Calculated properties

formula  space group  case  theory  remark  result  lab value
InGaNAs  No. 26  -  HSE12s  -  calculated band gap 0.4 eV  -
VGaRu$_{2}$ intermetallic  No. 123  -  DFT-LDA  -  formation energy -0.4 eV/atom  -
YGeTe  No. 129  -  TM  -  density of states within about 0.2 eV of the Fermi level 0.507 states/eV per atom  -
Sc$_{2}$CCl$_{2}$  No. 166  -  SevenNet-l3i5+D3(BJ) (machine-learned potential)  -  volume 18 Å³/atom  -
CaGeSeO6  P312  -  SevenNet-0 (machine-learned potential)  -  formation energy -1.6 eV/atom  -
cesium rubidium lithium bromide (CsRbLi$_{4}$Br$_{6}$)  No. 12  -  DFT (PBEsol)  -  transverse speed of sound in a polycrystal 1.642 km/s; elastic Debye temperature 180.8 K  -
sodium lanthanum titanium oxide (NaLaTi$_{2}$O$_{6}$)  No. 146  -  DFT (PBEsol)  without LO-TO splitting  highest zone-center phonon 818 cm-1  -
yttrium indium gallium nitride (YIn$_{2}$GaN$_{4}$)  No. 6  -  DFT-LDA  -  calculated smallest direct gap 0.767 eV  -
AgCu$_{2}$SbSe$_{4}$  No. 121  -  PET-MAD-S 1.6 (machine-learned potential)  -  shear modulus (Hill average) 15.46 GPa; Young's modulus (Hill average) 42.63 GPa; elastic constant C11 70.38 GPa; elastic constant C12 54.64 GPa; elastic constant C13 52.02 GPa; elastic constant C33 70.79 GPa  -
Sc$_{2}$S$_{2}$Se  No. 71  -  rev-vdW-DF2  -  shear modulus (Hill average) 37.33 GPa; Young's modulus (Hill average) 92.33 GPa; Poisson's ratio (Hill average) 0.237; longitudinal speed of sound in a polycrystal 5.588 km/s; transverse speed of sound in a polycrystal 3.283 km/s  -
MgFeNi2C  P4/mmm  -  PBEsol+DMFT  -  largest lasting moment of a d shell in the paramagnet 0.811 μB; largest instantaneous moment of a d shell 1.839 μB; mass enhancement of the quasiparticles 1.960  -
L12 FePd$_{3}$  -  -  HSE06 hybrid DFT  -  lowest optical phonon at the zone centre (negative if imaginary) 133.5 cm⁻¹  -
1T-NbTe$_{2}$  -  uniaxial ε_[1-100] = -1.5%, ε$_{⊥}$ = 0  rev-vdW-DF2  -  lowest optical phonon at the zone centre (negative if imaginary) 106.3 cm⁻¹  -
MgAgAl$_{4}$ intermetallic  No. 12  -  MACE-MPA-0 (machine-learned potential)  -  formation energy 0.0 eV/atom  -
gallium aluminum nitride (GaAl$_{3}$N$_{4}$)  No. 156  uniaxial strain ∥ [0001]: +1.2%  r2SCAN meta-GGA  -  energy relative to the unstrained cell 1.711 meV/atom; uniaxial stress, positive in tension 4.326 GPa  -
ZrV3Ru4  Im-3m  -  r2SCAN meta-GGA  -  formation energy -0.3 eV/atom  -
SnCuS2  Pmna  -  r2SCAN meta-GGA  -  volume 20 Å³/atom  -
CdB$_{2}$GeO$_{6}$  No. 148  in the MgB$_{2}$GeO$_{6}$ lattice  DFT (PBEsol)  -  static dielectric constant 9  -
wolframite-type NiMoO$_{4}$  -  (010) plane strained biaxially by +2%  SCAN+rVV10  not the ground state  calculated band gap 1.6 eV  unstrained NiMoO4 (P2/c): band gap = 1.7 eV (polycrystal, 295 K, optical reflectance edge)
cadmium indium oxide (Cd$_{3}$In$_{2}$O$_{6}$)  No. 160  -  BEEF-vdW  -  volume 16 Å³/atom  -
Mg$_{4}$RhAg intermetallic  No. 123  -  LAK  -  formation energy -0.3 eV/atom  -
SrCaCdTeO$_{6}$  No. 8  in the SrCaMgTeO$_{6}$ lattice  r2SCAN meta-GGA  without LO-TO splitting  highest zone-center phonon 824 cm-1  -
MgGeAs$_{2}$O$_{8}$  No. 12  -  DFT (PBEsol)  -  volume 11 Å³/atom  -
Pd$_{2}$Ni intermetallic  No. 139  uniaxial ε_[001] = +3%, ε$_{⊥}$ = 0  r2SCAN meta-GGA  -  density of states within about 0.2 eV of the Fermi level 0.930 states/eV per atom; mean Fermi velocity 3.909 10⁵ m/s; spin polarisation near the Fermi level -71.13 %; largest spin moment on one atom 1.076 μB; energy relative to the unstrained cell 8.686 meV/atom; uniaxial stress, positive in tension 6.397 GPa  -